DFT-PBEsol gives GdNiAs [P63/mmc] (on the lattice of LaNiAs) (remark: without LO-TO splitting) an ω_max(Γ) of 229 cm⁻¹.
hybrid DFT (HSE06) predicts that trigonal CdZn5S4Se2 [No. 156] has a conduction-band effective mass of 0.17 m_0.
WC gives NaHSe [C2] a conduction-band effective mass of 0.34 m_0.
N12 predicts that monoclinic Lu2ScCo3C6 [No. 5] has an E_f of -0.3 eV atom⁻¹.
HSE03+SOC gives rhombohedral Ga2Al3P3Sb2 [No. 160] (same cell size and shape as Ga2Al3P3As2) (remark: doubtful: the gap is so narrow that the bands may be crossed or inverted) a calculated minimum direct band gap of 0.405 eV.
DFT-PBEsol predicts that tetragonal Ru2Cu3 [No. 139] has a DOS near E_F (about ±0.2 eV) of 1.014 states/eV per atom, a Voigt–Reuss–Hill shear modulus of 62.14 GPa, an isotropic Young's modulus in the Voigt–Reuss–Hill (VRH) scheme of 170.8 GPa, an elastic constant C11 of 283.4 GPa, an elastic constant C12 of 235.7 GPa and an elastic constant C13 of 190.1 GPa.
DFT (LDA) predicts that cubic Ru4AlSn3 [No. 229] (remark: doubtful: it includes the strain energy of another functional's geometry) has a ΔE_mix vs. Pm-3m RuAl and Pm-3m RuSn of -0.602 meV/atom.
DFT (r2SCAN) gives La4Al3GaO12 [P-1] (remark: without LO-TO splitting) an ω_max(Γ) of 758 cm⁻¹.
hybrid DFT (HSE06) predicts that Cd4ZnS4Se [R3m] (+2.4% biaxial strain in the (0001) plane) has a calculated minimum direct band gap of 1.980 eV.
DFT (r2SCAN) gives tetragonal CoIn2 [No. 140] (remark: doubtful) a minimum optical phonon frequency ω_min at the Γ point (imaginary modes negative) of 25.73 cm⁻¹.
PBEsol+U predicts that orthorhombic TaSbV2O10 [No. 38] has a minimum optical phonon frequency ω_min at the Γ point (imaginary modes negative) of 35.38 cm⁻¹, an average high-frequency dielectric constant of 5.050 and a direction-averaged n(0) of 2.247.
hybrid DFT (HSE06) gives tetragonal HfO2 (uniaxially strained by +2% along [110], zero transverse strain) a calculated E_gap of 6.2 eV. As measured, unstrained HfO2 (amorphous) has a band gap of 5.7 eV (electron energy loss spectroscopy).
PET-MAD-S 1.6 (machine-learned potential) gives orthorhombic YRhC2 [No. 38] a volume per atom of 13 Å³ per atom.
PET-MAD-S 1.6+D3(BJ) (machine-learned potential) gives tetragonal Bi2OS2 [No. 129] (+3% (001) biaxial strain) a volume per atom of 22 Å³ per atom.
rVV10 predicts that Mo2ReSSe5 [Cm] has an E_f of -0.5 eV atom⁻¹.
DFT (LDA) gives orthorhombic K4SiGeSb4 [No. 23] (remark: doubtful: the gap is so narrow that the bands may be inverted) a hole effective mass (harmonic mean over directions) of 0.398 m_0.
SG4 predicts that orthorhombic Hf2AlSi2 [No. 71] (-1.6% (010) biaxial strain) has a DOS near E_F (about ±0.2 eV) of 0.390 states/eV per atom, a strain-induced change in total energy of 7.438 meV/atom and an avg. in-plane stress (+ = tension) of -4.482 GPa.
DFT (r2SCAN) gives RuB [P-6m2] (+1.2% biaxial strain in the (11-20) plane) a unit-cell edge length a of 2.877 Å, a c lattice constant of 2.879 Å, a density ρ of 9.088 g/cm³, a ⟨d_NN⟩ of 2.189 Å, a shortest Ru–neighbor distance in the first coordination shell of 2.189 Å and a maximum first-shell bond length around ruthenium of 2.200 Å. When unstrained RuB (P-6m2) is measured, a = 2.851, c = 2.855 Å (experimental value quoted from the source's ref. 10).
hybrid DFT (HSE06) predicts that orthorhombic In3SbSe2 [No. 69] has a volume per atom of 26 Å³ per atom.
PET-OMat-S (machine-learned potential) gives rhombohedral Na2SrPbCl6 [No. 146] a minimum optical phonon frequency ω_min at the Γ point (imaginary modes negative) of 64.35 cm⁻¹.
HSEsol gives monoclinic ordered BaIn0.5Al1.5 [No. 8] a volume per atom of 27 Å³ per atom.
DFT-PBEsol gives rhombohedral MgCdZnS3 [No. 160] (+1% strain applied along the [11-20] axis) a strain-induced change in total energy of 0.396 meV/atom and a uniaxial stress σ (positive in tension) of 0.572 GPa.
DFT-PBEsol gives hexagonal MoCoSi [No. 189] (remark: without LO-TO splitting) an ω_max(Γ) of 432 cm⁻¹.
DFT (r2SCAN) predicts that Al3B2As5 [Imm2] has a minimum optical phonon frequency ω_min at the Γ point (imaginary modes negative) of 82.61 cm⁻¹.
hybrid DFT (HSE06) predicts that tetragonal Fe3Co4Ge [No. 123] (remark: without LO-TO splitting) has an ω_max(Γ) of 295 cm⁻¹.
r2SCAN+SOC predicts that monoclinic Cu2ZnSnSeTe3 [No. 8] ((001) in-plane biaxial strain of +3%, no out-of-plane cell relaxation) has a DOS near E_F (about ±0.2 eV) of 0.064 states/eV per atom.
r2SCAN+SOC gives monoclinic BaCu2Sn2 [No. 12] a volume per atom of 24 Å³ per atom.
HISS predicts that orthorhombic TaNbFe [No. 74] has a volume per atom of 15 Å³ per atom.
hybrid DFT (HSE06) predicts that cubic Zr6PtIn [No. 200] has a bulk modulus B_0 of 115 GPa.
DFT-PBEsol gives trigonal ordered In0.5Ga0.5N [No. 156] (at 1.5 gigapascals) a calculated E_gap of 0.3 eV. As measured, In0.5Ga0.5N (alloy, wurtzite, P63mc) has a band gap of 1.75 eV (film, 295 K, optical absorption).
DFT (r2SCAN) gives tetragonal NaBaAgGeSe4 [No. 82] a volume per atom of 28 Å³ per atom.
hybrid DFT (HSE06) gives Zr2TiSn [P4/mmm] a DOS near E_F (about ±0.4 eV) of 0.902 states/eV per atom and a Γ-point frequency of the computational cell's topmost phonon branch of 215.1 cm⁻¹.